Crystal, Symmetry, System, Theory, Result, experimental value
Pb4Se5Sn, No. 139, "(001) plane strained biaxially by +2%, remaining dimensions unchanged", DFT-PBE, mean distance to the nearest neighbour 3.071 Å; shortest distance from Pb to its first shell of neighbours 3.071 Å; longest distance from Pb to its first shell of neighbours 3.157 Å, -
MoO3, -, "ultrathin sheet, under an in-plane biaxial strain of -2%", DFT-PBEsol, "energy relative to the unstrained cell 8.805 meV/atom; mean in-plane stress, positive in tension -3.961 N/m", -
CuAu-ordered GaAs0.5Sb0.5, No. 115, -, vdW-DF-cx, formation energy -0.20 eV per atom, -
ordered AlAs0.5Sb0.5, No. 160, -, DFT-PBEsol, electron effective mass 0.10 electron masses, -
ordered Hf0.25Ti0.75N, No. 65, biaxially strained by -1% in the (001) plane, DFT-PBEsol, lattice constant a 5.994 Å; lattice constant b 8.494 Å; lattice constant c 3.060 Å; density 8.059 g/cm³; mean distance to the nearest neighbour 2.110 Å; shortest distance from Hf to its first shell of neighbours 2.162 Å, -
Ag3Ga3Sn2, No. 25, -, PBEsol+D3(BJ), calculated band gap 0.00 eV, -
K2PdF4, I4/mmm, -, SCAN, density of states within about 0.2 eV of the Fermi level 0.239 states/eV per atom, -
defect chalcopyrite CdGa2Se4, -, -, DFT (LDA), electron effective mass 0.12 electron masses, "electron mass 0.14 m_e (single crystal, 13 K, analysis of measured exciton spectra)"